Compound & Space group & Case & Method & Result & experiment \\
\hline
beta-FeB & Pnma & (001) surface, 5.9 Å film & DFT-LDA & density of states within about 0.2 eV of the Fermi level 0.689 states/eV per atom; spin polarisation near the Fermi level -47.39 %; largest spin moment on one atom 1.800 μB & - \\
rh-diindium trioxide & - & (0001) surface, 9.8 Å film & GGA-PBEsol & electron affinity 5.20 eV & In2O3 (Ia-3): electron affinity = 4.5 eV \\
MoSi2-type Ti$_{2}$Zn & - & - & GGA-PBE & formation energy -0.16 eV per atom & - \\
InN & F-43m & - & GGA-PBE & volume 16.1 Å³ per atom & InN (P63mc): volume = 15.39 Å³/atom (diffraction) \\